RbInO (#12) was studied in vdW-DF3-opt2, where its volume equals 24.6 A^3/atom.
BeHCl (#14) was studied in r²SCAN+rVV10, where its volume equals 14.5 A^3/atom.
Within r²SCAN+U, K3Mn2Sc2F13 (#139) is found to have a volume of 13.8 A^3/atom.
Ir2ZnSn2 (#164) was studied in r²SCAN, where its volume equals 18.1 A^3/atom.
Within PBE, LiBaMnO4 (#173) is found to have a volume of 15.5 A^3/atom.
KC3F (#164) was studied in r²SCAN+rVV10, where its volume equals 13.9 A^3/atom.
Within r²SCAN, ScMnPd2 (#131) is found to have a volume of 16.4 A^3/atom.
Experimentally, USb2O6 (C2/m) has a volume of 14.96 Å³/atom (diffraction). USb2O6 (C2/m) was studied in PBE, where its volume equals 16.3 A^3/atom.